First-principles data

At the MACE-MPA-0 (machine-learned potential) level, Ga$_2$InBiO$_6$ (P-3m1) (remark: without LO-TO splitting) shows a highest-frequency Γ mode without LO–TO splitting of 606 cm-1.

According to LDA, Hg2SSe (P3m1) (remark: without LO-TO splitting) has a highest-frequency Γ mode without LO–TO splitting of 255 cm-1.

At the r2SCAN level, a sheet of HgI2 (remark: without LO-TO splitting) shows a highest-frequency Γ mode without LO–TO splitting of 134 cm-1.

According to MACE-MPA-0 (machine-learned potential), Ti$_2$ZrHfSe$_8$ (Pmm2) (remark: without LO-TO splitting) has a highest-frequency Γ mode without LO–TO splitting of 186 cm-1.

At the PBE level, Pb$_3$CuZr$_5$ (P6$_3$/mcm) (remark: without LO-TO splitting) shows a highest-frequency Γ mode without LO–TO splitting of 223 cm-1.

Experiment gives CsCl (Pm-3m) a highest zone-centre phonon of 101 cm⁻¹ (film, far-infrared transmission). At the PBEsol level, rock-salt CsCl (Fm-3m) (remark: without LO-TO splitting) shows a highest-frequency Γ mode without LO–TO splitting of 98 cm-1.

According to LDA, Al$_3$PAs$_2$ (I-4m2) (remark: without LO-TO splitting) has a highest-frequency Γ mode without LO–TO splitting of 428 cm-1.

Experimentally, unstrained SnO2 (rutile, P42/mnm) has a highest zone-centre phonon of 779.5 cm⁻¹ (powder, 80 K, Raman spectroscopy). According to PBE, rutile tin dioxide (+1.5% shear strain between [100] and [001]) (remark: without LO-TO splitting) has a highest-frequency Γ mode without LO–TO splitting of 708 cm-1.